Na2MgTiTe4 [P2/m] by GGA-PBEsol → volume per atom 27.0 Å³/atom
rhombohedral LiCeS$_2$ (lithium cerium sulfide) [R-3m] by GGA-PBEsol → volume per atom 20.9 Å³/atom
tetragonal Sc-Co-Ru-Ni compound Sc$_3$CoRuNi [I4/mmm] by SevenNet-l3i5 (machine-learned potential) → volume per atom 16.0 Å³/atom
TiPdNiIn [F-43m] by MACE-MPA-0 (machine-learned potential) → volume per atom 15.7 Å³/atom
cubic In$_4$SbP$_3$ [Pm-3m] by GGA-PBEsol → volume per atom 22.3 Å³/atom
hexagonal Ti-Co-Ir compound Ti$_3$Co$_2$Ir$_3$ [P-62m], -1.2% uniaxial strain along [0001] by GGA-PBEsol → volume per atom 13.4 Å³/atom
triclinic ZnAlGaSe$_3$Te [P1] by SevenNet-l3i5 (machine-learned potential) → volume per atom 26.8 Å³/atom
hexagonal RbCaCO$_3$F [P-6m2] by GGA-PBEsol → volume per atom 14.8 Å³/atom; vs measured: RbCaCO3F (P-62m): volume = 15.51 Å³/atom (293 K, diffraction)
rhombohedral KAgF$_6$ (potassium silver fluoride) [R-3m], at 1.5 GPa by PET-OMat-S (machine-learned potential) → volume per atom 15.1 Å³/atom
monoclinic Mg-Pt compound Mg$_2$Pt [C2/c] by r²SCAN → volume per atom 16.8 Å³/atom
rhombohedral Sr-Ag-Cu-Zn compound SrAgCuZn [R3m] by optB88-vdW → volume per atom 22.9 Å³/atom
orthorhombic CdMg$_3$SeTe$_3$ [Amm2] by GGA-PBEsol → volume per atom 31.8 Å³/atom
monoclinic Au$_2$Al$_2$S$_3$Se [C2] by GGA-PBEsol → volume per atom 20.8 Å³/atom
hexagonal V$_4$InGaC$_2$ (vanadium indium gallium carbide) [P-6m2] by r2SCAN+D3(BJ)-ATM → volume per atom 12.4 Å³/atom
Cd4BrCl7 [Pm] by HSE06+D3(BJ) → volume per atom 24.8 Å³/atom
V3Mo [C2/m] by r²SCAN → volume per atom 13.8 Å³/atom
orthorhombic Y-La-Al compound YLa$_2$Al$_2$ [Cmmm] by PET-MAD-S 1.6 (machine-learned potential) (remark: doubtful: it relaxed to a cell whose proportions differ from the given one's by over 8%) → volume per atom 29.5 Å³/atom
monoclinic Ca$_2$CuN$_2$ (calcium copper nitride) [C2/m] by r²SCAN → volume per atom 15.6 Å³/atom
trigonal RbKAg$_2$Te$_2$ (rubidium potassium silver telluride) [P-3m1] by WC → volume per atom 32.3 Å³/atom
triclinic CsSiSe$_3$ [P-1] by r²SCAN → volume per atom 33.7 Å³/atom
Zr2PtS6 [P-3m1], +3% uniaxial strain along [1-100] by HSE06+D3 → volume per atom 21.9 Å³/atom
rhombohedral BaCaS$_2$ (barium calcium sulfide) [R-3m], +0.8% biaxial strain in the (0001) plane by WC → volume per atom 27.3 Å³/atom
Sc5FeS6 [P-31m] by HSE (remark: not the ground state) → volume per atom 17.5 Å³/atom
MgHg3Te4 [P3m1] by TM → volume per atom 34.4 Å³/atom
rhombohedral Co-Ni-Cu-Sn compound Co$_2$NiCu$_3$Sn$_6$ [R-3] by MACE-MPA-0 (machine-learned potential) → volume per atom 18.1 Å³/atom
orthorhombic Co-Cu-Al compound Co$_2$CuAl$_3$ [Cmmm] by r²SCAN → volume per atom 11.8 Å³/atom
hexagonal Ag-Cu-Ga compound AgCuGa [P-6m2] by SevenNet-0 (machine-learned potential) → volume per atom 15.4 Å³/atom
rhombohedral Bi2Te3 [R-3m], -3.6% uniaxial strain along [1-100] by GFN1-xTB (tight binding) → volume per atom 30.0 Å³/atom; vs measured: unstrained Bi2Te3 (R-3m): volume = 33.87 Å³/atom (diffraction)
gamma-molybdenum monocarbide by AM05 → volume per atom 10.1 Å³/atom
GdTeF [P4/nmm] by SevenNet-l3i5+D3(BJ) (machine-learned potential) → volume per atom 21.2 Å³/atom
AlB2-type calcium disilicide, at 2.5 GPa by MACE-MPA-0 (machine-learned potential) → volume per atom 19.6 Å³/atom; vs measured: CaSi2 (P-3m1) at ambient pressure: volume = 22.25 Å³/atom (diffraction)
tetragonal ScZrGe$_2$As$_2$ [P4mm] by WC → volume per atom 18.6 Å³/atom